Computed values

Calculations on Ti3Cu4 in I4/mmm ((001) biaxial strain, ε = -1%) with PET-OMat-S (machine-learned potential) (remark: without LO-TO splitting) yield a highest zone-center phonon frequency of 321 cm⁻¹.

With DD-RSH-CAM, we obtain for Cd2ZnSe3 in Cmc2_1 a calculated band gap of 2.28 eV. When Cd2ZnSe3 (alloy, P63mc) is measured, the band gap is 1.99 eV (295 K, photoluminescence).

With PET-MAD-S 1.6+D3(BJ) (machine-learned potential), we obtain for Fr2CsK3I6 in C2/m (remark: without LO-TO splitting) a highest zone-center phonon frequency of 109 cm⁻¹.

Calculations on Y2VIr3 in R-3m with HSE06 yield a density of states within about 0.2 eV of the Fermi level of 0.450 states/eV per atom.

Calculations on Ca2Co4B4ON in Cmmm (+2.4% strain along the [100] axis, no transverse cell relaxation) with r2SCAN yield a density of states within about 0.4 eV of the Fermi level of 0.520 states/eV per atom, an energy relative to the unstrained cell of 6.415 meV/atom and a uniaxial stress, positive in tension of 7.981 GPa.

With HSE06, we obtain for MgCu2Sn2 in C2/m a density of states within about 0.2 eV of the Fermi level of 0.259 states/eV per atom.

With HSE06+D3(BJ), we obtain for ordered GeS1.5Se0.5 in P1 a calculated band gap of 2.64 eV.

Calculations on Bi4O7 in P-1 with HSE06 yield a volume of 15.7 Å³ per atom. In the lab, it shows a volume of 15.47 Å³/atom (diffraction).

Calculations on γ-TiAl in P4/mmm with HSE06 yield a density of states within about 0.2 eV of the Fermi level of 0.553 states/eV per atom and a mean Fermi velocity of 5.457 10⁵ m/s.

With PBEsol, we obtain for YAgS2 in C2 a mean electron effective mass of 0.46 electron masses.

With r2SCAN, we obtain for La2Au in P-3m1 a density of states within about 0.2 eV of the Fermi level of 1.022 states/eV per atom, a Drude plasma energy (mean over directions) of 3.521 eV, a Drude plasma energy (in the basal plane) of 3.393 eV, a Drude plasma energy (along c) of 3.762 eV, a resistivity times mean free path, ρλ (mean over directions) of 17.37 10⁻¹⁶ Ω m² and a resistivity times mean free path, ρλ (in the basal plane) of 18.77 10⁻¹⁶ Ω m².

Calculations on TlSb2O4Br in P4/mmm with evGW0@r2SCAN yield a calculated band gap of 1.83 eV.

Calculations on BaCa in Cmmm with SG4 (remark: doubtful) yield a resistivity times mean free path, ρλ (mean over directions) of 25.88 10⁻¹⁶ Ω m².

With r2SCAN+SOC, we obtain for Nb2Ta in C2/m (+1% uniaxial strain parallel to [100]) a volume of 18.0 Å³ per atom.

Calculations on Au3InAl2 in P4/mmm with optB88-vdW yield a volume of 18.7 Å³ per atom.

Calculations on antiperovskite Ti3InN with optPBE-vdW yield a volume of 14.9 Å³ per atom.

Calculations on Pb2Hg2ZnS5 in I-4m2 with PBEsol (remark: without LO-TO splitting) yield a highest zone-center phonon frequency of 275 cm⁻¹.

Calculations on chalcopyrite CuInSe2 in I-42d with LDA (remark: doubtful: it includes the strain energy of another functional's geometry) yield a formation energy of -0.40 eV per atom. When it is measured, the formation enthalpy is -200 kJ/mol.

With HSE06, we obtain for AgAuC2N2S2 in Pmn2_1 (remark: doubtful: the cell and its end members may not have kept one structure) an energy of mixing from AgCNS and AuCNS in the Pnnm structure of 8.194 meV/atom.

Calculations on Ba2AgO3 in Immm with GAM yield a volume of 19.4 Å³ per atom.

Calculations on BaAu2InS4 in I222 with PET-OMat-S (machine-learned potential) yield a bulk modulus of 32 GPa.

With PBEsol, we obtain for VNi2 in Cmcm a Poisson's ratio (Hill average) of 0.328, a longitudinal speed of sound in a polycrystal of 6.475 km/s, a transverse speed of sound in a polycrystal of 3.279 km/s and an elastic Debye temperature of 490.8 K.

Calculations on SrNi2Si2 in I4/mmm with HSE12s yield a density of states within about 0.2 eV of the Fermi level of 0.402 states/eV per atom.

With r2SCAN, we obtain for VAu in P4/mmm a volume of 15.2 Å³ per atom.